DFT results

At the MACE-MPA-0 (machine-learned potential) level, Ta3Co2WMo3 in R3 shows a G<sub>Hill</sub> of 65.91 GPa, a Young's modulus E in the Hill approximation of 179.0 GPa, a highest Gamma-point phonon wavenumber of the calculated cell of 177.8 cm^-1 and an energy of mixing ΔE<sub>mix</sub> (reference states: TaWMo and TaCoMo, both in space group P3m1) of 16.18 meV atom⁻¹.
According to LDA, the (100) facet of niobium disulfide (NbS<sub>2</sub>) in P4<sub>2</sub>/mnm (t<sub>film</sub> = 12.0 Å) has a vacuum work function of 5.7 eV.
According to PET-OMAD-S (machine-learned potential), the (110) facet of ZrSi2-type hafnium disilicide (t<sub>film</sub> = 10.7 Å) has a surface energy γ of 2.0 J/m^2.
According to LDA, a nanosheet of B<sub>4</sub>C<sub>2</sub>SeS (remark: doubtful) has an E<sub>vac</sub> − E<sub>VBM</sub> of 4.3 eV.
According to HSE06, ordered PbS<sub>0.5</sub>Se<sub>0.5</sub> in R-3m has a computed electronic band gap of 0.9 eV. Experiment gives PbS0.5Se0.5 (alloy, Fm-3m) a band gap of 0.33 eV (300 K).
At the WC level, lead metaantimonate (PbSb<sub>2</sub>O<sub>6</sub>) in P-31m shows an atomic volume of 15 Å3/atom. Experimentally, it has a volume of 14.49 Å³/atom (diffraction).
According to PBE, the (100) surface of LaSbOSe2 in P4/nmm (4.1 Å film) has a nearest-neighbor distance averaged over all atoms of 2.468 angstrom, a film thickness measured between the outermost atomic centers of 4.063 angstrom and a shortest interatomic distance of 2.302 angstrom.
According to PBEsol, the (11-20) facet of ZrHfCN in R3m (t<sub>film</sub> = 4.9 Å) has an average DOS within approximately ±0.2 eV of the Fermi level of 0.424 states/eV per atom.